CsCl-type NiMn(110) surface, 8.1 Å film; DFT-PBEsol; net magnetic moment μ: 2.14 μB/atom
ordered Cs₀.₅Li₀.₅Br(100) surface (P4/nmm), 13.1 Å film; PBE+D3; VBM depth below vacuum: 5.98 eV
rutile (TiO₂), antimony incorporated on the titanium sublattice, 1 in 8; DFT-PBEsol; lattice constant a: 4.618 Å; unit-cell parameter c: 2.976 Å; average nearest-neighbor distance at the 6-coordinate dopant site: 2.003 Å; relative change in volume per atom: 2.196 %
SnCdTe2 (R-3m), (11-20) surface, 6.5 Å film; WC (remark: doubtful: it includes the strain energy of another functional's geometry); surface formation energy: 0.53 J m⁻²
ordered Cd₀.₅Zn₀.₅WO₄ (P2), fluorine incorporated on the oxygen sublattice (site 2 of 4), 6.25% F; DFT-PBEsol; lattice constant a: 4.839 Å; cell parameter along the b axis: 5.833 Å; unit-cell parameter c: 5.078 Å; average nearest-neighbor distance at the 4-coordinate dopant site: 2.273 Å; relative change in volume per atom: 1.271 %
Ti2N2O (Cmc21), (010) surface, 9.1 Å film; PBEsol+U; VBM depth below vacuum: 4.35 eV
C3 Ta2 Zr1(101̄0) surface (P3̄m1), 5.6 Å film; DFT-PBE; WF: 4.50 eV
Cr1 Ge2 Si2 W1 (Amm2), nickel incorporated on the silicon sublattice (next to 3 Cr, 5 Ge and 2 W), 1 in 12; r2SCAN+rVV10 (remark: doubtful); net spin magnetization integrated over the cell: 4.067 Bohr magnetons
ordered Cd₀.₂₅Zn₀.₇₅O(112̄0) surface (P3m1), 6.7 Å film; DFT-PBE; VBM depth below vacuum: 5.91 eV
Mn3 Sn1 (P6₃/mmc); DFT-PBE; highest spin moment of any atom: 1.670 Bohr magnetons; vs measured: ordered moment = 3 μB (for Mn, by neutron diffraction)
δ′-Ti2N (I41/amd), (001) surface, 6.6 Å film; optB86b-vdW (remark: doubtful: it includes the strain energy of another functional's geometry); surface formation energy: 2.18 J m⁻²
VWN2 (P-6m2); DFT-PBE; elastic stiffness c13: 176.8 GPa; elastic stiffness c33: 797.3 GPa; elastic stiffness c44: 184.0 GPa; ν_H: 0.237; isotropic aggregate V_P: 7.541 km s⁻¹; shear sound speed (polycrystalline): 4.429 km s⁻¹
Cl1 Y1 (R3̄m), freestanding sheet, 2 layers; LDA (VWN)+SOC; electronic DOS in a window of about ±0.2 eV centered on the Fermi energy: 1.736 states/eV per atom
SrCaC2As4 (Pmmm), La substituting for Sr, 1 in 4; revPBE (remark: doubtful: it includes the strain energy of another functional's geometry); substitutional energy: 0.14 eV
zinc-blende InSb (F-43m), (110) surface, 4.7 Å film; HSEsol; conduction band minimum below the vacuum level: 3.64 eV; vs measured: electron affinity = 4.59 eV (single crystal, (110) face, photoelectric threshold minus gap)
zinc-blende TaC(110) surface, 6.7 Å film; DFT (LDA); VBM depth below vacuum: 4.51 eV
Mo1 P3 Ta1 W1 (P3m1), neutral oxygen interstitial defect, 24-atom cell; DFT-PBE; electronic DOS in a window of about ±0.4 eV centered on the Fermi energy: 0.396 states/eV per atom
PdPtGeSi (Pmn21); PET-OMat-S (machine-learned potential); average volume per atom: 16.0 A^3/atom
Al1 N5 Sc2 Y2 (Cm); DFT-PBE; calculated E_g: 0.42 eV
zinc-blende Si₀.₅Ge₀.₅(110) surface (F4̄3m), 15.8 Å film, hydrogen-capped; GLLB-SC; calculated E_g^dir: 1.453 eV
Co1 Ni1 (R3̄m); WC (remark: doubtful: it includes the strain energy of another functional's geometry); E_form: 0.01 eV per atom
C2 Ru1(100) surface (Pmmn), 3.8 Å film; DFT-r2SCAN; mean distance to the closest neighbouring atom: 1.597 Å; film thickness t from the outermost nuclear positions: 2.361 Å; min. internuclear distance: 1.353 Å
ordered InSe₀.₅S₀.₅ (P3̄m1), freestanding sheet, 2 layers; PBE+D3(BJ); directionally averaged hole effective mass (harmonic mean): 1.831 m₀
Ca1 Cl2 (R3̄m); DFT (LDA) (remark: doubtful: it includes the strain energy of another functional's geometry); E_form: -2.60 eV per atom; vs measured: Ca1 Cl2 (Pnnm): formation enthalpy = -795.4 kJ/mol (quoted from a thermochemical compilation)
HfSSe, neutral Hf vacancy in a sheet, 36-atom cell; DFT-PBEsol; calculated largest gap near E_F: 0.716 eV; calculated energy gap between occupied and unoccupied states: 0.065 eV
ordered Ba₀.₇₅Sr₀.₂₅S (Pm3̄m); DFT-HSE06; calculated largest gap near E_F: 3.142 eV; calculated energy gap between occupied and unoccupied states: 3.142 eV
monoclinic GaAlO₃(110) surface, 11.6 Å film; DFT-PBEsol; mean distance to the closest neighbouring atom: 1.779 Å; film thickness t from the outermost nuclear positions: 10.92 Å; min. internuclear distance: 1.672 Å
Pd1 Rb2 Te2(100) surface (Immm), 6.0 Å film; DFT (LDA); mean distance to the closest neighbouring atom: 2.913 Å; film thickness t from the outermost nuclear positions: 4.401 Å; min. internuclear distance: 2.517 Å
Si3C2Ge (Pmm2), neutral Si vacancy (site 2 of 4), 24-atom cell, from the pure elements; DFT-PBE (remark: doubtful: it includes the strain energy of another functional's geometry); formation energy E_f: 0.22 eV
Hf2 N4 Nb1 Zr1 (Cmmm), chlorine incorporated on the nitrogen sublattice (next to 4 Hf, 1 Nb and 1 Zr), 1 in 16; DFT-r2SCAN; electronic DOS in a window of about ±0.4 eV centered on the Fermi energy: 0.311 states/eV per atom
ordered In₀.₂Ga₀.₈N (I4̄), neutral nitrogen monovacancy (next to 4 Ga), 30-atom cell, from the pure elements; DFT (LDA) (remark: doubtful: it includes the strain energy of another functional's geometry); formation energy E_f: 4.04 eV
zinc-blende GaN(110) surface (F4̄3m), 6.4 Å film; DFT-PBE; surface formation energy: 1.68 J m⁻²